monoclinic CaICl<sub>3</sub> (P2/m) was studied in r²SCAN+rVV10, where its volume equals 31.6 Å³ per atom.
Within DFT-r2SCAN, cubic Cs<sub>2</sub>TlIrF<sub>6</sub> (Fm-3m) is found to have a density of 6.44 g/cm³, an energy above competing phases of 22 meV/atom and a cohesive energy of 3.89 eV/atom.
tetragonal lithium gallium oxide (LiGaO<sub>2</sub>) (I-42d) was studied in DFT-r2SCAN, where its static permittivity equals 6.6. Experimentally, LiGaO2 (Pna21) has a static permittivity of 8.5 (for longitudinal-wave transducer element).
triclinic RbNaBe<sub>2</sub>F<sub>6</sub> (P1) was studied in r²SCAN+rVV10 (remark: without LO-TO splitting), where its top optical phonon equals 942 cm⁻¹.
Within at 0 K, the Pockels tensor, orthorhombic Rb<sub>2</sub>CaO<sub>2</sub> (Ibam) is found to have a largest clamped Pockels coefficient r of 0.00 pm/V, a largest clamped n³r over the permittivity along the field of 0.00 pm/V and a clamped n³r in the best direction of 0.0 pm/V.
Within perturbation theory (r²SCAN), β-tellurium(VI) oxide (temperature: 300, bands: hse06, carriers: holes, doping: 19) is found to have an electronic permittivity, as AMSET was given it of 4.5.
monoclinic HfTaSe<sub>4</sub> (P2/m) was studied in optB86b-vdW, where its energy of formation equals -1.04 eV per atom.
tetragonal Bi<sub>4</sub>Te<sub>2</sub>O<sub>9</sub>Br<sub>2</sub> (P4mm) was studied in DFT-HSE06, where its calculated band gap equals 3.02 eV.
α-cristobalite gallium orthophosphate was studied in DFT-r2SCAN, where its volume equals 14.0 Å³ per atom. Experimentally, it has a volume of 13.89 Å³/atom (diffraction).
Within r²SCAN+rVV10, tetragonal Li<sub>3</sub>CuCl<sub>4</sub> (I4/mmm) is found to have an energy of formation of -1.70 eV per atom.
Within r²SCAN+rVV10, RaZrO3 (Pm-3m) is found to have an energy of formation of -3.60 eV per atom.
orthorhombic lithium metagermanate (Li<sub>2</sub>GeO<sub>3</sub>) (Pna2<sub>1</sub>) was studied in DFT-r2SCAN, where its net moment equals 0.00 μB per atom.
Within a learned potential, on a structure that the potential relaxed and DFT didn't, trigonal TiNb<sub>4</sub>In (P-3m1) is found to have a volume by a learned potential, on a structure that it relaxed and DFT didn't of 18.09 Å³ per atom, a formation energy by a learned potential, on a structure that it relaxed and DFT didn't of -0.019 eV per atom and an energy above rivals by a learned potential, on a structure that it relaxed and DFT didn't of 70 meV per atom.
tetragonal KHg<sub>2</sub>In<sub>2</sub> (I4/mmm) was studied in DFT-PBEsol, where its logarithmic mean energy of the phonons that couple equals 4.9 meV, its London penetration depth without defects equals 47 nm, its coherence length without defects equals 366 nm, its spread of the superconducting gap over the Fermi surface equals 44 % and its product of λ and the phonons' mean square energy equals 38 meV².
Within DFT-HSE06, rhombohedral (NO)(BrF<sub>6</sub>) (R3) is found to have a calculated least direct gap of 3.45 eV.
Li3LuP2 (P-3m1) (temperature: 300) was studied in Boltzmann equation in PET-MAD, on a structure that the potential relaxed and DFT didn't, where its mean lattice thermal conductivity at 300 K by the Boltzmann equation in a learned potential equals 4.10 W/(m K), its lattice thermal conductivity in its best direction at 300 K by the Boltzmann equation in a learned potential equals 4.25 W/(m K), its lattice thermal conductivity in its worst direction at 300 K by the Boltzmann equation in a learned potential equals 3.82 W/(m K), its ratio of the best direction's lattice thermal conductivity to the worst's at 300 K by the Boltzmann equation in a learned potential equals 1.11, its mean lattice thermal conductivity with one isotope of each element at 300 K by the Boltzmann equation in a learned potential equals 4.16 W/(m K) and its mean width of the phonons, as a share of their frequency, at 300 K by the Boltzmann equation in a learned potential equals 2.7 %.
Within DFT-r2SCAN, GaMo2NbSc (P4/nmm) is found to have a volume of 17.4 Å³ per atom.
Within r²SCAN+rVV10, trigonal MgPtI<sub>6</sub> (P-31m) is found to have a density of 5.54 g/cm³ and a cohesive energy of 2.61 eV/atom.
orthorhombic Li<sub>3</sub>NiNCl (Pmmm) was studied in DFT-r2SCAN, where its energy of formation equals -0.83 eV per atom.
Within linear response in PBEsol, SrTc2P2 (I4/mmm) is found to have an electron-phonon coupling λ of 0.62.
tetragonal Li<sub>2</sub>PbF<sub>4</sub> (I422) was studied in DFT-HSE06, where its calculated least direct gap equals 6.04 eV.
hexagonal ZrMoP (P-62m) was studied in DFT-r2SCAN, where its resistivity at 300 K equals 53.1 μΩ cm.
Within r²SCAN+rVV10, monoclinic CsSbS<sub>2</sub> (C2/c) is found to have a static permittivity of 13.3.
Within DFT-r2SCAN, hexagonal SrAgAs (P6<sub>3</sub>/mmc) is found to have a volume of 24.9 Å³ per atom. When it is measured, the volume is 24.55 Å³/atom (diffraction).
Within r²SCAN+rVV10, tetragonal CsPb<sub>2</sub>Br<sub>5</sub> is found to have a calculated band gap of 3.40 eV. Experimentally, CsPb2Br5 (I4/mcm) has an optical gap of 3.54 eV (tetragonal layered, powder, solid-state electronic absorption).
Within DFT-r2SCAN, TlSbS2 (C2/c) is found to have an electron mass in the lightest direction of 0.24 mₑ, an electron mass in the heaviest direction of 1.71 mₑ, a density-of-states mass of the electrons of 1.14 mₑ, an electrons' distance to the next band at their edge of 1.55 eV, an electrons' least distance to the next band, among the states near their edge of 0.29 eV and a hole mass in the lightest direction of 0.29 mₑ.
monoclinic Cs<sub>4</sub>Cu<sub>2</sub>PdS<sub>6</sub> (C2/m) (temperature: 800) was studied in PET-MAD, where its difference between the largest and the smallest expansion along the cell's axes, from 300 K to 800 K, in dynamics under a universal potential equals 55.5 10⁻⁶/K.
Within r²SCAN+rVV10, averaged at 300 K, rhombohedral Rb<sub>2</sub>Au<sub>3</sub>TlSb<sub>2</sub> (R-3m) is found to have a mean hole mass of 0.77 mₑ.
monoclinic sodium metaborate (NaBO<sub>2</sub>) (P2<sub>1</sub>/c) was studied in DFT-r2SCAN, where its highest vibration at Γ, without the longitudinal shift equals 1465 cm⁻¹, its frequency of the strongest Raman line above 50 cm⁻¹ equals 1465 cm⁻¹, its scattering efficiency of the strongest Raman line above 50 cm⁻¹ equals 12.5 10⁻⁹ per cm and steradian, its scattering efficiency of all the Raman lines above 50 cm⁻¹, longitudinal ones aside equals 37.8 10⁻⁹ per cm and steradian and its share of the strongest Raman line in the area of all above 50 cm⁻¹, longitudinal ones aside equals 33 %.
Within r²SCAN, for the best-conducting or the mean polarisation, TlY2Te6 (I4/mmm) is found to have an energy of the lowest plasmon for the best-conducting or the mean polarisation of 15.71 eV.
rhombohedral Tl<sub>2</sub>NiMnO<sub>6</sub> (R3) (transition: Curie) was studied in r²SCAN+U fit to orders, where its Curie-Weiss temperature by the fit to orders equals 184 K, its magnon bandwidth by the fit to orders equals 114 meV and its spin-wave stiffness by the fit to orders equals 79 meV Å².
orthorhombic Tl<sub>2</sub>PO<sub>3</sub> (Pbca) was studied in r²SCAN+rVV10, where its net moment equals 0.00 μB per atom.